Simulation summary

CrVO4-type InPO4 in Cmcm; the study of doping limits (r2SCAN+rVV10, against HSE06's band edges); n-type doping limit below the conduction band minimum: -0.56 eV; lowest Fermi level attainable by p-type doping, referenced to the VBM: 0.66 eV
blossite (copper(II) pyrovanadate); DFT-r2SCAN; bulk modulus B0: 81 GPa; vs expt.: Cu2V2O7 (phase not stated): bulk modulus = 64 GPa
YHf₃N₄ in P6₃/mmc; DFT-r2SCAN; crystallographic density Dx: 11.57 g/cc; formation energy ΔEcp relative to the most competing phases: 39 meV per atom; atomization energy per atom: 7.25 eV/atom; density of states at the Fermi level: 0.28 per eV per atom
MgCu₅ in R32; MS2; crystallographic density Dx: 7.72 g/cc; density of states at the Fermi level: 0.30 per eV per atom
Pr₂SiP in Cmcm; DFT-r2SCAN; G-modulus: 47 GPa; modulus of elasticity: 118 GPa
(100)-oriented Sc₂PdGe surface in P2₁/m; the study of adsorption in HSE06+D4 (starting from r2SCAN's structures); O adsorption energy (HSE06+D4): -2.18 eV
La₂HfN₃ in Immm; DFT-r2SCAN; volume per atom: 17 Å3/atom
(201̄)-oriented Hg₂InBi₅ surface in Cm; r2SCAN+rVV10; surface formation energy: 0.4 J m⁻²
ZnIn₂SnO₆ in R3; DFT-HSE06; computed band gap Eg: 3.0 eV
HfCuSiAs in P4/nmm, (001) surface; r2SCAN+rVV10; surface formation energy: 1.7 J m⁻²
ordered Cd₀.₂Zn₀.₈S in I4̄; DFT-r2SCAN; volume per atom: 21 Å3/atom
NbNi2 in Fd-3m, (331) surface; DFT-r2SCAN; surface formation energy: 2.6 J m⁻²
(310)-oriented Al₁₂Si surface in Im3̄; RPBE; oxygen adsorption energy calculated with the RPBE functional: -1.589 eV
Ho₄CdS₂ in Cmcm; DFT-r2SCAN; elongation of the equilibrium crystal shape: 1.12; Wulff shape flatness: 1.04; area fraction of the dominant facet family in the Wulff shape: 51 %; mean surface energy of the equilibrium morphology: 1.01 J m⁻²; formation energy of a 5 nm nanoparticle: -1.227 eV/atom; equilibrium crystal shape (ECS) sphericity Ψ: 0.90
Hg7Cd8AuTe8S8 in P1; r2SCAN+rVV10; total magnetic moment per atom: 0.0 μB/atom
CaFeO(AsO₄) in P2₁2₁2₁; r2SCAN+U; ΔHf: -2.1 eV/atom
4H-strontium manganite; DFT-r2SCAN; bulk modulus B0: 142 GPa; vs expt.: bulk modulus = 136 GPa (4-layer polytype, powder, compression in nitrogen medium to 40 GPa)
KBaMg₂Si₂ in P4mm; DFT-r2SCAN; bulk modulus B0: 32 GPa
OsZn₁₅Sn₁₆Sb₃₂ in P4̄; DFT-PBEsol; ΔHf: 0.0 eV/atom
CaInSb in Cmcm; r2SCAN+rVV10; crystallographic density Dx: 4.99 g/cc; formation energy ΔEcp relative to the most competing phases: -11 meV per atom; atomization energy per atom: 3.33 eV/atom; density of states at the Fermi level: 0.06 per eV per atom
rubidium carbodiimide in C2/m, start: r²SCAN; G0W0 from r2SCAN; minimum direct band gap Eg (G0W0 on r2SCAN): 5.61 eV; Eg,dir − Eg (G0W0 on r2SCAN): 0.00 eV
ordered GaAl₂O₅ in Pnnm, magnesium incorporated on the aluminum sublattice (Mg(Al)); the study of a defect (r2SCAN, along one configuration coordinate); defect Huang-Rhys factor S: 20.4; width of the acceptor-related luminescence band at room temperature: 0.735 eV
Ag₃TaS₄ in P4̄3m; DFT-r2SCAN; crystallographic density Dx: 4.67 g/cc; formation energy ΔEcp relative to the most competing phases: -20 meV per atom; atomization energy per atom: 4.12 eV/atom
AgZnGaS₃ in Cm; r2SCAN+rVV10; G-modulus: 25 GPa; modulus of elasticity: 68 GPa
SrSi4O9 in P-6c2; DFT-r2SCAN; total magnetic moment per atom: 0.0 μB/atom
CoBe₃ in I4/mmm; DFT-r2SCAN; G-modulus: 110 GPa; modulus of elasticity: 269 GPa
rocksalt magnesia, boron interstitial defect (Bᵢ); r2SCAN, against HSE06's band edges; depth of the donor charge transition level from the CBM: 2.07 eV; acceptor charge transition level referenced to the VBM: 5.28 eV; depth of the defect's deepest level from the nearer band edge: 2.07 eV
(201̄)-oriented Zr₂CoGe₂ surface in C2/m; DFT-r2SCAN; surface formation energy: 1.6 J m⁻²
NiZnSn in F-43m; DFT-r2SCAN; G-modulus: 40 GPa; modulus of elasticity: 108 GPa
(0001)-oriented BaNiTeO₆ surface in P312, on: anion; r2SCAN+U; energy of adsorption Ead of H bound to an anion: -2.09 eV
barium magnesium fluoride in Cmcm; DFT-r2SCAN; ΔHf: -4.0 eV/atom
Sc6WO12 in R-3; G0W0 with the Bethe-Salpeter equation (from r2SCAN) (remark: estimated for the indirect exciton, with the direct one at 4.03 eV); computed Eg^opt (G0W0+BSE): 3.94 eV